Simulation summary

Crystal & Symmetry & Case & Functional & Remark & Result & measured \\
\hline
IrMo & P$\bar{3}$m1 & - & TPSS & doubtful: it includes the strain energy of another functional's geometry & formation energy 0.11 eV per atom & - \\
In$_2$Sc$_2$YN$_5$ & R3m & -0.75% uniaxial deformation along [11$\bar{2}$0] & DFT-PBE & doubtful & mean electron effective mass 0.55 electron masses & - \\
Nb$_2$HfPb$_3$O$_9$ & Cmmm & - & DFT-r2SCAN & - & volume 13.6 Å³ per atom & - \\
HgSnSeTe & Pmm2 & -2% uniaxial deformation along [001] & MACE-MPA-0 (machine-learned potential) & - & volume 30.6 Å³ per atom & - \\
antimony(III) telluride & R$\bar{3}$m & - & vdW-DF-cx & - & shear modulus (Hill average) 27.46 GPa; Young's modulus (Hill average) 68.90 GPa; elastic constant C11 86.38 GPa; elastic constant C12 23.00 GPa; elastic constant C13 34.83 GPa; elastic constant C33 64.01 GPa & shear modulus = 18 GPa (polycrystal, 300 K, resonant ultrasound), Young's modulus = 45 GPa (polycrystal, 300 K, resonant ultrasound) \\
CoTiSi & Pnma & -3% uniaxial deformation along [010] & DFT-PBE & - & longest distance from Si to its first shell of neighbours 2.633 Å; mean transverse strain 1.042 % & - \\
PtSnS$_4$ & P3m1 & biaxial ε$_∥$ = +0.8%, (0001) plane & PBE0 & - & theoretical band gap 1.98 eV & - \\
Cr$_3$Mo$_5$Ta$_2$Hf$_2$ & P6$_3$/mmc & - & DFT-PBE & - & largest spin moment on one atom 0.000 μB & - \\
WVCN & R3m & - & PW91 & - & theoretical band gap 0.00 eV & - \\
2H-silver aluminum oxide & - & +1.5% (0001) biaxial strain, out-of-plane dimension fixed & DFT-PBEsol & - & lowest optical phonon at the zone centre (negative if imaginary) 51.25 cm⁻¹; mean electronic relative permittivity 5.871; long-wavelength refractive index (mean over directions) 2.423; birefringence (extraordinary less ordinary index) -0.154 & - \\
zirconium(IV) sulfide & P$\bar{3}$m1 & biaxial ε$_∥$ = -1.5%, (0001) plane & GW (G0W0@PBEsol) & - & theoretical smallest direct gap 2.228 eV & - \\
monoclinic Hf4ZnSn & C2/m, no. 12 & - & DFT-PBEsol & - & density of states within about 0.2 eV of the Fermi level 0.461 states/eV per atom & - \\